1. Y3Au2 (100) surface (P4/mbm), 4.0-Å-thick slab: r2SCAN (remark: doubtful: it includes the strain energy of another functional's geometry) surface energy per unit area 1.26 J/m²
2. Ga2BAs3 (P3m1): HSE06 calculated band-gap energy 0.83 eV
3. GaAlSbAs (Pm): PBE arithmetic mean of the Voigt and Reuss shear moduli 32.46 GPa, Hill Young's modulus EH 80.98 GPa, maximum phonon frequency at Γ (simulation cell) 333.6 cm-1, energy of mixing ΔE_mix (reference states: GaAlSb2 and GaAlAs2, both in space group R3m) 32.65 meV/atom, Poisson's ratio from the Hill-averaged bulk and shear moduli 0.247, Vickers hardness predicted by an empirical model 4.901 GPa
4. SnSi5 (010) surface (Imm2), 5.9-Å-thick slab passivated with hydrogen: LDA electron affinity χ 3.40 eV
5. WMo3S6Se2 (Cm), V_S^× (site 2 of 6), 24-site supercell: r2SCAN+D3(BJ) mean radial displacement of the defect's first coordination shell (positive outward) -0.033 Å, maximum atomic displacement in the host lattice 0.059 Å
6. ZrTiCo2Sb2 (P-4m2): LAK (remark: doubtful: it includes the strain energy of another functional's geometry) energy of mixing ΔE_mix (reference states: TiCoSb and ZrCoSb, both in space group F-43m) 19.72 meV/atom
7. Ti2CrN3 (110) surface (I4/mmm), 4.2-Å-thick slab: LDA (remark: doubtful: it includes the strain energy of another functional's geometry) surface energy per unit area 1.80 J/m²
8. GeSi5N8 (Pm), V_N^× (site 5 of 8), 28-site supercell: TPSS calculated highest occupied to lowest unoccupied eigenvalue gap 0.000 eV
9. Ga2Al2SiO8 (Cm), Hg_Al (6-fold site), 1 in every 4 substituted: PBEsol+D3(BJ) (remark: doubtful: it includes the strain energy of another functional's geometry) substitution energy 9.50 eV
10. Si2GeC (P-4m2): PBE mean atomic volume 15.3 Å^3/atom
11. C15 HfZn2, B_i^×, 24-site supercell: r2SCAN density of states within about 0.4 eV of the Fermi energy 0.709 states/eV per atom
12. GeSi2N4 (P21/m), (010) surface, 4.5 Å film: PBE ⟨dNN⟩ 1.707 Å, film thickness measured between the outermost atomic centers 3.667 Å, smallest interatomic separation 1.619 Å
13. PtPd5Si3 (Amm2), (010) surface, 22.2 Å film: r2SCAN vacuum work function 4.68 eV
14. cubic silver(I) oxide: PET-MAD-S 1.6 (machine-learned potential) mean atomic volume 18.0 Å^3/atom [experimental value: volume 17.50 Å³/atom (diffraction)]
15. CoCuAl2 (100) surface (Pmn2_1), 4.1-Å-thick slab: PET-OMat-S (machine-learned potential) surface energy per unit area 1.37 J/m²
16. Li2GeO3 (Cmc21), (110) surface, 9.5 Å film: PBEsol electron affinity χ 2.52 eV
17. CdHgSTe (R3m), I_S, 1 in every 7 substituted: LDA (remark: doubtful: it includes the strain energy of another functional's geometry) substitution energy -0.16 eV
18. MgZn4S5 (Imm2), (100) surface, 7.6 Å film: HSE06@PBE ionization potential 6.95 eV
19. Ni2Al5 (R-3m), (11-20) surface, 5.7 Å film: PBE (remark: doubtful: the k-mesh, or the interpolation on it, may be too coarse) density of states within about 0.2 eV of the Fermi energy 0.624 states/eV per atom
20. ZrTi2TaVN5 (Imm2): PW91 magnetic moment per atom 0.10 Bohr magnetons per atom
21. TiCoSi (P-62m): LAK density of states within about 0.4 eV of the Fermi energy 0.622 states/eV per atom
22. Sc2Si3N4O3 (P-421m): PBEsol hole conductivity effective mass (directional harmonic mean) 1.862 m_0
23. Zr4C3N (R-3m), V_C^× (site 2 of 2), 32-site supercell: LDA density of states within about 0.4 eV of the Fermi energy 0.243 states/eV per atom
24. LaPdRuSn2 (100) surface (I-4m2), 6.7-Å-thick slab: PBE vacuum work function 3.53 eV
25. BeGeAsP (Pm): PET-OMat-S (machine-learned potential) arithmetic mean of the Voigt and Reuss shear moduli 49.85 GPa, Hill Young's modulus EH 121.3 GPa, maximum phonon frequency at Γ (simulation cell) 552.2 cm-1, energy of mixing ΔE_mix (reference states: BeGeAs2 and BeGeP2, both in space group R3m) 9.151 meV/atom
26. MgZnTe2 (P3m1): PBE+D3(BJ) (remark: doubtful: it includes the strain energy of another functional's geometry) ΔEf -0.57 eV atom⁻¹
27. Ga5AlP6 (P3m1), In substituting for Ga (site 3 of 5), 1 in 15: PBEsol calculated largest energy gap near the Fermi level 1.313 eV, calculated highest occupied to lowest unoccupied eigenvalue gap 1.313 eV
28. B2NP (11-20) surface (R3m), 5.8-Å-thick slab: PBEsol ionization potential 5.37 eV
29. W2Mo5 (C2/m), Cr_Mo (site 3 of 3), 1 in every 20 substituted: PBE substitution energy 0.35 eV
30. TiCoCuAl (P4mm): SevenNet-0 (machine-learned potential) ΔEf -0.45 eV atom⁻¹
31. Ca2PtZn (010) surface (Amm2), 8.5-Å-thick slab: LDA (remark: doubtful: it includes the strain energy of another functional's geometry) surface energy per unit area 0.84 J/m²
32. Mg8ZnCdO10 (R-3m): SevenNet-l3i5 (machine-learned potential) mean atomic volume 10.1 Å^3/atom